C2Ti3 (P-3m1, trigonal) / DFT (r2SCAN) / formation enthalpy: -0.9 eV per atom
Al2N5Sc2Y (I4/mmm, tetragonal) / DFT-LDA (remark: doubtful: it includes the strain energy of another functional's geometry) / formation enthalpy: -2.0 eV per atom
As2KORbSc2 (I4mm, tetragonal) / hybrid DFT (HSE06) (remark: doubtful: it includes the strain energy of another functional's geometry) / formation enthalpy: -1.7 eV per atom
Co3Cu2In3 (P-62m, hexagonal) / DFT (r2SCAN) / formation enthalpy: 0.3 eV per atom
AsFrKNa (P-3m1, trigonal) / PET-MAD-S 1.6 (machine-learned potential) (remark: doubtful: it relaxed to a cell whose proportions differ from the given one's by over 8%) / formation enthalpy: -0.5 eV per atom
AgCaMgSr (Cm, monoclinic) / BEEF-vdW (remark: doubtful: it includes the strain energy of another functional's geometry) / formation enthalpy: -0.1 eV per atom
O8Sn3Sr2 (C2/m, monoclinic) / AM05 / formation enthalpy: -2.2 eV per atom
Ni3Si2Y (P6/mmm, hexagonal) / RPA@r²SCAN / formation enthalpy: -0.7 eV per atom
Ag6AlSn3 (Cm, monoclinic) / TM (remark: doubtful: it includes the strain energy of another functional's geometry) / formation enthalpy: 0.0 eV per atom
AcCuO6Te (P312, trigonal) / rSCAN (remark: doubtful: it includes the strain energy of another functional's geometry) / formation enthalpy: -1.9 eV per atom
AlBaCa2 (Cmcm, orthorhombic) / MACE-MPA-0 (machine-learned potential) (remark: doubtful: it relaxed to a cell whose proportions differ from the given one's by over 8%) / formation enthalpy: -0.1 eV per atom
In2Mg3Sn3 (Immm, orthorhombic) / rSCAN (remark: doubtful: it includes the strain energy of another functional's geometry) / formation enthalpy: 0.0 eV per atom
B2CaF2O3 (P31m, trigonal) / DFT (r2SCAN) / formation enthalpy: -3.2 eV per atom
ordered Mg0.5Zn0.5CuO2 (C2, monoclinic) / SevenNet-l3i5 (machine-learned potential) / formation enthalpy: -1.2 eV per atom
C10H7Sb3 (P-1, triclinic) / rVV10 / formation enthalpy: 0.3 eV per atom
ZnRhSi2 (P4/nmm) / DFT (r2SCAN) / formation enthalpy: -0.3 eV per atom
Al7P4Sb3 (R3m, rhombohedral) / optB88-vdW / formation enthalpy: -0.5 eV per atom
Hf2MgN (R3m, rhombohedral) / hybrid DFT (HSE06) (remark: doubtful: it includes the strain energy of another functional's geometry) / formation enthalpy: -0.9 eV per atom
Ag2Au5 (R-3m) / DFT (r2SCAN) / formation enthalpy: 0.0 eV per atom
CaMgP4Pb2 (I-4, tetragonal) / r²SCAN+D3(BJ) (remark: doubtful: it includes the strain energy of another functional's geometry) / formation enthalpy: -0.3 eV per atom
CoFe4Pb2 (R-3m, rhombohedral) / BEEF-vdW (remark: doubtful: it includes the strain energy of another functional's geometry) / formation enthalpy: 0.4 eV per atom
ordered Hg0.5Zn0.5Se0.5Te0.5 (R3m, rhombohedral) / PET-OMat-S (machine-learned potential) / formation enthalpy: -0.4 eV per atom
GaY3Zn2 (P-3m1, trigonal) / r²SCAN+SOC / formation enthalpy: -0.5 eV per atom
uranium diantimonide (Pnma, orthorhombic) / DFT (PBEsol) / formation enthalpy: -0.2 eV per atom [expt.: USb2 (P4/nmm): formation enthalpy -176 kJ/mol (at 298 K, from a table of recommended values)]
Ag2GaSbSe4 (Cmme, orthorhombic) / DFT (PBEsol) / formation enthalpy: -0.2 eV per atom
ordered Mg0.2Hg0.8S (P3m1, trigonal), P3m1 configuration, 20% heteroatomic pairs / DFT (PBEsol) (remark: doubtful: two programs disagree under PBEsol) / formation enthalpy: -0.4 eV per atom
Be2HgZn2Te5 (I-4m2) / PET-MAD-S 1.6+D3(BJ) (machine-learned potential) / formation enthalpy: -0.4 eV per atom
Al4N2AsSb (Pmm2) / PET-OMAD-S (machine-learned potential) / formation enthalpy: -0.5 eV per atom
InLiNiZr (P4/nmm, tetragonal) / DFT (r2SCAN) / formation enthalpy: -0.2 eV per atom
Ag5SbTe4 (C2/m) / vdW-DF-C09 (remark: doubtful: it includes the strain energy of another functional's geometry) / formation enthalpy: 0.1 eV per atom
BGeNi4 (P4/mmm, tetragonal) / DFT-LDA / formation enthalpy: -0.2 eV per atom
zirconium disilicide (P6_222, hexagonal) / r²SCAN+SOC / formation enthalpy: -0.5 eV per atom [expt.: ZrSi2 (C49, Cmcm): formation enthalpy -0.549 eV/atom (298 K)]